Computed values

ordered In0.5Ga0.5N in No. 186, at a pressure of 2 GPa by PBE => volume 12.9 Å³/atom
LaGaO3 in Pm-3m, at 6 GPa by PW91 => calculated smallest direct gap 3.717 eV; vs lab value: LaGaO3 (orthorhombic perovskite, Pnma) at ambient pressure: band gap 4.4 eV
Co2P (cobalt phosphide) in No. 225, with the lattice vectors of Ir2P by PBEsol => net magnetic moment 0.00 μB/atom
LiBiO3 (lithium bismuth oxide) in No. 148 by HSE06@PBE => calculated band gap 2.63 eV; vs lab value: LiBiO3 (Pccn): band gap 1.63 eV
CrO3 (chromium oxide) in No. 40 by LDA (remark: doubtful: it includes the strain energy of another functional's geometry) => formation energy -1.71 eV/atom; vs lab value: formation enthalpy -145.8 kcal/mol (single crystal, 298 K)
Sb3GaSe4Te2, two-dimensional crystal, isotropic in-plane strain of +1% by PBE (remark: doubtful) => electron affinity 4.62 eV
Lu5Cr6In11 in Amm2 by PBE => net magnetic moment 0.00 μB/atom
RbZn4As3 in P4/mmm, +0.8% uniaxial strain along [110] by CHGNet 0.3.0+D3(BJ) (machine-learned potential) => volume 21.6 Å³/atom; vs lab value: unstrained RbZn4As3 (P4/mmm): volume 22.52 Å³/atom (200 K, diffraction)